{"compound": "Sr2ZnO2Cl2", "space_group": "C2/m", "method": "r2SCAN+D3(BJ)-ATM", "calculated VBM–CBM gap [eV]": 4.5, "lab value": "Sr2ZnO2Cl2 (I4/mmm): band gap 3.66 eV (powder, 295 K, diffuse reflectance)"}
{"compound": "TaNbV3", "space_group": "Cm", "system": "at 12 GPa", "method": "r2SCAN+SOC", "near-Fermi-level density of states (DOS, window half-width ≈ 0.2 eV) [states/eV per atom]": 1.373}
{"compound": "SrH4O2BrCl", "space_group": "Cm", "method": "hybrid DFT (HSE06)", "calculated minimum direct band gap [eV]": 6.169}
{"compound": "NaAgS", "space_group": "P4/nmm", "method": "revTPSS", "volume per atom [Å³ per atom]": 19}
{"compound": "K2ZnSe2", "space_group": "Ibam", "method": "optB86b-vdW", "calculated VBM–CBM gap [eV]": 2.1, "lab value": "band gap 3.4 eV (powder, diffuse reflectance)"}
{"compound": "AgCuBi", "space_group": "C2/m", "method": "AM05", "near-Fermi-level density of states (DOS, window half-width ≈ 0.2 eV) [states/eV per atom]": 0.371}
{"compound": "CaLa2SnO6", "space_group": "R3", "method": "DFT (r2SCAN)", "θD^el [K]": 405.5}
{"compound": "MnW2Co3Pt3Ni3", "space_group": "P-1", "method": "MACE-MPA-0 (machine-learned potential)", "compression modulus [GPa]": 232}
{"compound": "AgCu2SbTe4", "space_group": "I-42m", "system": "+1.5% biaxial strain in the (110) plane", "method": "hybrid DFT (HSE06)", "volume per atom [Å³ per atom]": 30}
{"compound": "RbKSe", "space_group": "Pnma", "method": "HSE12s", "isotropic aggregate VS [km/s]": 1.701, "θD^el [K]": 170.3}
{"compound": "In3Ga2P4Sb", "space_group": "R3m", "system": "-0.8% biaxial strain in the (0001) plane", "method": "GFN1-xTB (tight binding)", "strain energy Es [meV/atom]": 1.089, "mean biaxial stress (tension positive) [GPa]": -0.814}
{"compound": "YZrB4", "space_group": "P6/mmm", "method": "DFT (r2SCAN)", "near-Fermi-level density of states (DOS, window half-width ≈ 0.2 eV) [states/eV per atom]": 0.223, "modulus of rigidity (Hill average) [GPa]": 199.6, "aggregate Young's modulus Y (VRH) [GPa]": 450.3, "elastic modulus C11 [GPa]": 480.8, "elastic modulus C12 [GPa]": 43.15, "elastic modulus C13 [GPa]": 94.45}
{"compound": "Mg2ZnCdPt2O8", "space_group": "Imm2", "method": "mBEEF", "volume per atom [Å³ per atom]": 12}
{"compound": "Hg3Zn3Se2S2Te2", "space_group": "Cm", "method": "r2SCANh", "calculated VBM–CBM gap [eV]": 0.9}
{"compound": "KI2", "space_group": "R-3m", "method": "r2SCAN+D3(BJ)-ATM", "lowest ω_opt(Γ) (< 0 if imaginary) [1/cm]": 21.82, "mean electronic dielectric constant ε∞": 4.260, "static refractive index n(0) averaged over directions": 2.064}
{"compound": "K2Li2PtO4", "space_group": "C2/m", "system": "uniaxial strain ε = -0.5% along [001]", "method": "MACE-MPA-0 (machine-learned potential)", "lowest ω_opt(Γ) (< 0 if imaginary) [1/cm]": 70.64}